Computed values

## sinoite (Si₂N₂O), (0 1 0) slab, 11.0 Å film
r2SCAN+rVV10 results
ionisation energy: 6.80 eV

## WSeTe, nanosheet
DFT (PBE) results
remark: doubtful
ionisation energy: 4.60 eV

## ordered HgSe₀.₈Te₀.₂ (#119), (1 0 0) slab, 8.8 Å film
DFT (LDA) results
ionisation energy: 5.30 eV

## zinc-blende AlP (#216), (1 1 0) slab, 9.7 Å film
WC results
ionisation energy: 5.70 eV

## romarchite (SnO), nanosheet, 5 layers
optB88-vdW results
ionisation energy: 4.24 eV
measured: SnO (P4/nmm): ionisation energy 4.65 eV (film, p-type, measured in air, photoelectron spectroscopy in air)

## TiWO₄ (#44), (1 0 0) slab, 4.0 Å film
DFT (PBEsol) results
ionisation energy: 4.48 eV

## Cd₄LaNaP₄ (#10), (1 0 0) slab, 7.0 Å film
DFT (PBE) results
ionisation energy: 4.26 eV

## Sb2Se3 (Pnma), sheet, 3 layers
PBE+D3(BJ) results
ionisation energy: 4.97 eV
measured: Sb2Se3 (orthorhombic, Pbnm setting, Pnma): ionisation energy 5.13 eV ((100) face, XPS valence band edge and secondary electron cut-off)

## In2NAs (R3m), (11-20) surface, 7.7 Å film
DFT (r2SCAN) results
ionisation energy: 5.00 eV

## wurtzite GaN (#186), (101̄0) slab, 11.0 Å film
HSE06@PBE results
ionisation energy: 6.53 eV
measured: GaN (P63mc): ionisation energy 7.5 eV (p-type; sum of electron affinity and band gap)

## geikielite (TiMgO₃) (#148), (0001) slab, 18.5 Å film
DFT (PBEsol) results
ionisation energy: 5.93 eV

## Cu₂GeSe₃ (#9), (0 1 0) slab, 11.9 Å film
DFT (PBE) results
ionisation energy: 4.78 eV

## SnHfS₄ (#7), (0 1 0) slab, 12.6 Å film
DFT (PBEsol) results
ionisation energy: 6.14 eV

## MnNiCl4, sheet
DFT (PBEsol) results
ionisation energy: 5.95 eV

## Ga₂InSb₃ (#8), (0 1 0) slab, 20.2 Å film
DFT (PBEsol) results
ionisation energy: 4.39 eV

## SiO₂, (110) thin film, about 12 Å thick
DFT (PBEsol) results
ionisation energy: 7.81 eV